When Al₂SrB₂Se₇ (R32, No. 155) is calculated with PBE+D3(BJ), the calculated smallest direct gap is 1.851 eV.
When 1T-PtSe2 (P-3m1) (at 2 GPa) is calculated with DFT (LDA) (remark: without LO-TO splitting), the highest zone-center phonon is 222 cm-1.
When LiScO₂ (lithium scandium oxide) (P6₃/mmc, No. 194) is calculated with DFT-PBE, the electron effective mass is 0.57 m_e.
When Cs₂SiF₆ (Fm3̄m, No. 225) is calculated with SCAN, the electron effective mass is 0.51 m_e.
We ran DFT-r2SCAN on CaCdI₄ (calcium cadmium iodide) (C2/m, No. 12) and found that its electron effective mass is 0.60 m_e.
We ran DFT-HSE06 on a two-dimensional (2D) nanosheet of VCrCl₆ (vanadium chromium chloride) and found that its magnetic moment is 0.62 μB/atom.
When Sr2MnB2O6 (P21/c) is calculated with PBE+U, the lattice constant a is 6.171 Å, the lattice constant b is 8.716 Å, the lattice constant c is 6.389 Å and the β of the conventional cell is 118.9 °.
We ran MACE-MPA-0 (machine-learned potential) on Pb₂ZrTiO₆ (lead zirconium titanium oxide) (Fm3̄m, No. 225) and found that its volume is 13.6 Å³/atom.
When Cd4HgS5 (Imm2) (+2% biaxial strain in the (001) plane) is calculated with HSE06+D3(BJ), the calculated smallest direct gap is 1.665 eV.
We ran SevenNet-l3i5 (machine-learned potential) on Ca₂ZrNbO₆ (calcium zirconium niobium oxide) (I4/m, No. 87) and found that its volume is 13.2 Å³/atom.
When ordered CdSe₀.₅Te₀.₅ (P3m1, No. 156) (-1.5% biaxial strain in the (0001) plane) is calculated with DFT-PBE, the energy relative to the unstrained cell is 3.705 meV/atom and the mean in-plane stress, positive in tension is -1.089 GPa.
When alpha-BiI (C2/m) is calculated with rev-vdW-DF2, the volume is 40.2 Å³/atom. Measurements on it find a volume of 39.31 Å³/atom (diffraction).
We ran DFT-PBE on Sr₂TiBiSe₆ (strontium titanium bismuth selenide) (P4/mmm, No. 123) and found that its calculated band gap is 0.00 eV.
We ran DFT-PBE on Ir2RhNiAl4 (P4mm) (+2.25% biaxial strain in the (001) plane) and found that its lattice constant a is 3.052 Å, its lattice constant c is 11.61 Å, its density is 10.04 g/cm³, its mean distance to the nearest neighbour is 2.589 Å, its shortest distance from Ir to its first shell of neighbours is 2.620 Å and its longest distance from Ir to its first shell of neighbours is 3.052 Å.
When spinel ZnGa2O4 (Fd-3m) (+3.6% uniaxial strain along [111], other dimensions held) is calculated with GFN1-xTB (tight binding), the energy relative to the unstrained cell is 6.757 meV/atom and the uniaxial stress, positive in tension is 4.881 GPa.
We ran DFT-r2SCAN on cubic WNa₂O₄ (remark: doubtful: it includes the strain energy of another functional's geometry) and found that its formation energy is -2.34 eV/atom. Measurements on it find a formation enthalpy of -1541.8 kJ/mol (cubic, 298 K).
We ran RPBE on ordered Mg₀.₇₅Zn₀.₂₅O (P4/mmm, No. 123) and found that its bulk modulus is 148 GPa.
We ran DFT-PBE on MgHgSeTe (P3m1) (remark: without LO-TO splitting) and found that its highest zone-center phonon is 233 cm-1.
We ran DFT-PBEsol on HfGeTi2O8 (P422) (on the lattice of HfZrTi2O8) and found that its mean distance to the nearest neighbour is 1.935 Å and its mean distance from the Ge site to its 8 nearest neighbours is 2.143 Å.
We ran SevenNet-l3i5+D3(BJ) (machine-learned potential) on MoWS₂Se₂ (P3m1, No. 156) (+2.4% biaxial strain in the (0001) plane) and found that its lowest optical phonon at the zone centre (negative if imaginary) is 16.55 cm⁻¹.
When ordered Hf₀.₃₇₅Zr₀.₆₂₅N (P6̄m2, No. 187) (P-6m2 order with 38% unlike pairs) is calculated with MACE-MPA-0 (machine-learned potential), the elastic Debye temperature is 567.0 K.
We ran DFT-r2SCAN on K₃MoF₆ (potassium molybdenum fluoride) (Fm3̄m, No. 225) and found that its magnetic moment is 0.30 μB/atom.
When Ti3VSi4 (Pmmm) is calculated with DFT-PBEsol, the volume is 13.8 Å³/atom.
We ran DFT-PBE on ordered Ge₀.₅Si₀.₅O₂ (Cmmm, No. 65) (+1% uniaxial strain along [100]) (remark: without LO-TO splitting) and found that its highest zone-center phonon is 838 cm-1.